Computed values

InSc2N3 (P-3m1) was studied in MACE-MPA-0 (machine-learned potential), where its C44 equals 89.22 GPa. PtCu2Al (No. 166) was studied in PBEsol, where its heat of formation equals -0.2 eV atom⁻¹. Within PBE, Sr2RuZrO6 (No. 87) is found to have an electronic DOS g(E_F) of 0.260 states/eV per atom, a spin polarization near the Fermi level of -100 % and a max. atomic spin moment m_s of 1.456 μB. nickel monoxide (NiO) (No. 129) (lattice fixed to that of SnO) was studied in rev-vdW-DF2, where its magnetic moment equals 0.6 Bohr magnetons per atom. Within PET-OMat-S+D3(BJ) (machine-learned potential), Sc2In2AlN5 (No. 160) (under biaxial strain of +0.8% in the (0001) plane) is found to have an energy difference ΔE with respect to the unstrained lattice of 2.108 meV atom⁻¹ and an average in-plane stress (tensile positive) of 3.620 GPa. MgCrPBr (No. 25) (applied [010]–[001] shear of +4.5%) was studied in PBEsol, where its mean density of states in a window of roughly ±0.2 eV centred on E_F equals 0.405 states/eV per atom, its average v_F equals 2.766 10⁵ m/s, its spin polarization near the Fermi level equals 100 %, its max. atomic spin moment m_s equals 3.531 μB, its energy difference ΔE with respect to the unstrained lattice equals 1.869 meV atom⁻¹ and its shear stress component equals 0.555 GPa. Within PBEsol, ordered WGe0.5Si1.5 (No. 38) (under biaxial strain of +1.6% in the (001) plane) is found to have a mean atomic volume of 14 Å^3/atom. IrPdSi2 (No. 25) (lattice fixed to that of IrNiSi2) was studied in PBE, where its mean density of states in a window of roughly ±0.2 eV centred on E_F equals 0.276 states/eV per atom and its average v_F equals 5.750 10⁵ m/s. magnesium tin nitride (MgSnN2) (No. 156) was studied in WC (remark: without LO-TO splitting), where its highest-frequency Γ mode without LO–TO splitting equals 660 cm-1. Within GFN1-xTB (tight binding), 4H-germanium (applied [1-100]–[0001] shear of +3.38%) is found to have an energy difference ΔE with respect to the unstrained lattice of 2.394 meV atom⁻¹ and a shear stress component of 0.938 GPa. Within SevenNet-l3i5 (machine-learned potential), Pt2Ru3 (No. 139) (under biaxial strain of +1.6% in the (001) plane) is found to have a mean atomic volume of 15 Å^3/atom. Hf3ZrO8 (Pmm2) (at 4 GPa) was studied in MACE-MPA-0+D3(BJ) (machine-learned potential), where its wavenumber of the lowest-lying optical phonon at the Brillouin zone centre (negative if imaginary) equals 84.38 cm-1. KLaTi2O6 (No. 38) was studied in HSEsol, where its calculated energy band gap equals 3.3 eV. Within r²SCAN, ordered In0.5Al0.5Sb (No. 156) (under biaxial strain of -1.5% in the (0001) plane) is found to have a calculated min. direct gap of 0.961 eV. TiPt2Se6 (No. 164) was studied in GFN1-xTB (tight binding), where its mean density of states in a window of roughly ±0.2 eV centred on E_F equals 0.793 states/eV per atom. Within PBEsol, CsTaTe3 (No. 194) is found to have a compression modulus of 19 GPa. HfCoNiSi2 (No. 119) (applied [001]–[110] shear of +2.4%) was studied in PBEsol, where its magnetic moment equals 0.1 Bohr magnetons per atom. Experiment gives GeO2 (P42/mnm) a volume of 9.20 Å³/atom (diffraction). Within LDA, tetragonal germanium oxide is found to have a mean atomic volume of 9 Å^3/atom. Within PBEsol, CdMnTe2 (No. 156) (at p = 1.5 GPa) is found to have a mean atomic volume of 31 Å^3/atom. Sc2CO (No. 166) was studied in WC, where its mean density of states in a window of roughly ±0.2 eV centred on E_F equals 0.079 states/eV per atom. In the lab, unstrained HfO2 (phase not stated) shows a band gap of 5.93 eV. HfO2 (Pca21) (-1.5% biaxial strain in the (001) plane) was studied in HSE06@PBE, where its calculated energy band gap equals 6.3 eV. Within PBEsol, In5AlN6 (Cm) is found to have a shortest N–X distance (X in the first shell) of 1.898 angstrom and a first-shell N bond distance (max.) of 2.214 angstrom. FePdNi6 (P4/mmm) (+3% biaxial strain in the (001) plane) was studied in PBEsol, where its magnetic moment equals 0.8 Bohr magnetons per atom. Nb3AsP2 (No. 8) (Cm-ordered, unlike-pair fraction 25%) was studied in PBE, where its mean density of states in a window of roughly ±0.4 eV centred on E_F equals 0.278 states/eV per atom. Within PBE, a sheet of gallium monoselenide (GaSe) is found to have an electron band mass of 0.26 m_0. ordered In0.75Al0.25P (No. 160) (under biaxial strain of +2% in the (0001) plane) was studied in PBEsol, where its lattice parameter a equals 4.165 angstrom, its unit-cell edge length c equals 39.58 angstrom, its mass density equals 4.149 g/cm3, its mean distance to the closest neighbouring atom equals 2.491 angstrom, its shortest P–X distance (X in the first shell) equals 2.360 angstrom and its first-shell P bond distance (max.) equals 2.562 angstrom. Within vdW-DF, NiAs-type baria (No. 194) (uniaxial strain ∥ [1-100]: -1.6%) is found to have a mean atomic volume of 22 Å^3/atom. Within PET-OMat-S (machine-learned potential), MnPtNi2 (No. 166) (remark: not the ground state) is found to have a C44 of 60.28 GPa, a Poisson's ratio ν_H in the Hill approximation of 0.303, a longitudinal wave speed c_L in a polycrystal of 4.572 km s⁻¹, a transverse sound velocity v_t of the polycrystalline aggregate of 2.429 km s⁻¹ and a θ_D from the mean sound velocity of 345.0 K. Ge2Si (No. 156) (uniaxial strain ∥ [11-20]: -2%) was studied in r²SCAN, where its mean atomic volume equals 21 Å^3/atom. In experiments on SiO2 (P41212), the density is 2.26 g/cm³ (cristobalite, X-ray density, phase in fly ash sintered at 1200 C, X-ray diffraction) and a = 4.973, c = 6.95 Å (low-cristobalite, X-ray diffraction). Within PBE, α-cristobalite SiO2 (P41212) is found to have a mass density of 2.165 g/cm3, a mean distance to the closest neighbouring atom of 1.625 angstrom, a lattice parameter a of 5.092 angstrom, a unit-cell edge length c of 7.111 angstrom and a minimum nearest-neighbour distance for Si of 1.625 angstrom. MnCoPt3Fe3 (No. 115) was studied in PET-OMat-S (machine-learned potential), where its heat of formation equals -0.2 eV atom⁻¹. Within PBEsol, Ta2O4S (No. 12) (at p = 1.5 GPa) is found to have a first-shell O bond distance (max.) of 1.928 angstrom and a relative volume change of -1.296 %.